Task: estimate the r²SCAN+U linear response result for Li4Ni3Fe4O11 in Imm2 (transition: Néel).
Answer: molecular-field Néel point from a linear-response calculation 735 K

Task: estimate the HSE06 result for KNaSO4 in P3m1, no. 156.
Answer: calculated band gap 6.9 eV

Task: estimate the r²SCAN+rVV10 result for LiCuS in P42/mmc, no. 131.
Answer: density ρ 3.37 g/cm3 and E_coh 3.67 eV atom⁻¹

Q: What does r²SCAN+rVV10 give for nitratine (sodium nitrate)?
A: The V/N is 12 Å3/atom.
Experimentally, it has a volume of 12.69 Å³/atom (diffraction).

Q: What does r²SCAN give for K8Pb in R-3?
A: The density ρ is 1.48 g/cm3, the E_hull (compound itself excluded from the hull) is 30 meV per atom, the E_coh is 1.12 eV atom⁻¹ and the N(EF) is 0.56 per eV per atom.

Task: estimate the r²SCAN+rVV10 result for Ti4CBi2 in Pmma.
Answer: calculated band gap 0.0 eV

Task: estimate the r²SCAN result for MnS in Pm-3m.
Answer: V/N 16 Å3/atom
In the lab, MnS (F-43m) shows a volume of 21.95 Å³/atom (diffraction).

Q: What does r²SCAN give for Al2HfSe4 in P3m1?
A: The formation energy is -1.1 eV atom⁻¹.